When Hf4N3 [R-3m] ((0001)-plane biaxial strain: +1.5%) is calculated with MACE-MPA-0 (machine-learned potential), the average volume per atom is 14 Å^3/atom.

When H3PO4 (phosphoric acid) [Cm] (4 GPa) is calculated with DFT (LDA), the average volume per atom is 7 Å^3/atom. Measurements on H3PO4 (P212121) at ambient pressure find a volume of 8.61 Å³/atom (295 K, diffraction).

We ran GFN1-xTB (tight binding) on Ge2Si3 [Imma] and found that its average volume per atom is 23 Å^3/atom.

When TiTaO4 [I-4m2] is calculated with DFT-PBEsol, the average volume per atom is 12 Å^3/atom.

When Ti4SnC2Se [P-6m2] (10 GPa) is calculated with TM, the average volume per atom is 13 Å^3/atom.

When SnCd4Se2Te3 [R3m] is calculated with PET-MAD-S 1.6 (machine-learned potential), the average volume per atom is 27 Å^3/atom.

When CO2 (carbon dioxide) [P42/mnm] (1 GPa) is calculated with DFT (LDA), the average volume per atom is 12 Å^3/atom. In experiments on CO2 (Pa-3) at ambient pressure, the volume is 14.82 Å³/atom (150 K, diffraction).

When MgRuAl [Amm2] is calculated with r²SCAN+D3(BJ)-ATM, the average volume per atom is 15 Å^3/atom.

When Cs2KInCl4 [Cm] is calculated with hybrid DFT (HSE06), the average volume per atom is 39 Å^3/atom.

We ran DFT-PBEsol on monoclinic barium bismuthate [C2/m] and found that its average volume per atom is 16 Å^3/atom. As measured, it has a volume of 16.35 Å³/atom (diffraction).

We ran DFT-PBEsol on Ru3Ir2Ni2 [R-3m] ((10-10)-plane biaxial strain: +2%) and found that its average volume per atom is 13 Å^3/atom.

We ran MACE-MPA-0 (machine-learned potential) on Bi2Au2Sn [P3m1] (remark: doubtful: it relaxed to a cell whose proportions differ from the given one's by over 8%) and found that its average volume per atom is 27 Å^3/atom.

When Zr2Rh4CoNi [Cmmm] is calculated with DFT (r2SCAN), the average volume per atom is 14 Å^3/atom.

We ran PET-MAD-S 1.6 (machine-learned potential) on InGaAlSb3 [I4mm] and found that its average volume per atom is 27 Å^3/atom.

We ran DFT (r2SCAN) on Sr2PtAl [R3m] (+2.4% biaxial strain in the (0001) plane) and found that its average volume per atom is 35 Å^3/atom.

When ScNi [Pm-3m] is calculated with DFT (r2SCAN), the average volume per atom is 16 Å^3/atom. Measurements on ScNi (Pm-3m) find a volume of 15.94 Å³/atom (diffraction).

When TiAl2 [Pmmn] ((001)-plane biaxial strain: -1.5%) is calculated with DFT-PBEsol, the average volume per atom is 16 Å^3/atom. Measurements on unstrained TiAl2 (Cmmm) find a volume of 16.09 Å³/atom (diffraction).

We ran DFT (r2SCAN) on Ta2NbW5 [Cmmm] and found that its average volume per atom is 17 Å^3/atom.

When Sr2Cu3O5 [Immm] is calculated with MACE-MPA-0 (machine-learned potential), the average volume per atom is 13 Å^3/atom.

We ran DFT-PBEsol on Ti2CuAl2 [I4mm] (+1% biaxial strain in the (001) plane) and found that its average volume per atom is 15 Å^3/atom.

We ran PET-OMat-S (machine-learned potential) on LuPd5Ge2 [Immm] and found that its average volume per atom is 17 Å^3/atom.

When LaFeSnN [P4/nmm] (spins alternating (001) planes) is calculated with DFT (r2SCAN), the average volume per atom is 19 Å^3/atom.

When C9H5N [P-1] (1 GPa) is calculated with rVV10, the average volume per atom is 10 Å^3/atom. Measurements on C9H5N (P-1) at ambient pressure find a volume of 11.57 Å³/atom (173 K, diffraction).

We ran DFT (r2SCAN) on Ag2Mo2O7 (silver dimolybdate) [P-1] and found that its average volume per atom is 14 Å^3/atom. Experiment gives it a volume of 13.36 Å³/atom (diffraction).